Calculated properties

At the DFT (LDA) level, Ti2CS2 (I4/mmm) (+2.25% shear strain between [110] and [001]) shows a DOS near EF (about ±0.2 eV) of 0.330 states/eV per atom.
According to PBEsol+U, rutile tin dioxide has a mean atomic volume of 12 A^3/atom. As measured, it has a volume of 11.91 Å³/atom (diffraction).
At the SevenNet-0 (machine-learned potential) level, the copper zinc tin oxide Cu₂ZnSnO₄ (P3̄m1, no. 164) (+0.75% (0001) biaxial strain) shows a strain energy Es of 0.594 meV atom⁻¹ and a mean in-plane stress (negative in compression) of 0.927 GPa.
According to SevenNet-l3i5 (machine-learned potential), the copper thallium gallium sulfide Cu₂TlGaS₄ (I4̄, no. 82) has a lowest ω_opt(Γ) (< 0 if imaginary) of 64.78 1/cm.
According to DFT (LDA), Sn₂Ge₂Se₃Te₃ (Cm, no. 8) has a mean atomic volume of 25 A^3/atom.
According to DFT-PBEsol, the tantalum tungsten molybdenum nitride TaWMoN₃ (R3, no. 146) has a mean atomic volume of 10 A^3/atom.
According to optB88-vdW, the strontium cadmium arsenide SrCd₂As₂ (P3̄m1, no. 164) (+3% [11̄00] uniaxial strain, lateral dimensions fixed) (remark: doubtful: the differences between the cells may be largely numerical noise or rounding) has a lowest ω_opt(Γ) (< 0 if imaginary) of 58.92 1/cm.
At the DFT-PBEsol level, Cd₆S₃SeTe₂ (P3m1, no. 156) shows a formation enthalpy of -0.5 eV per atom.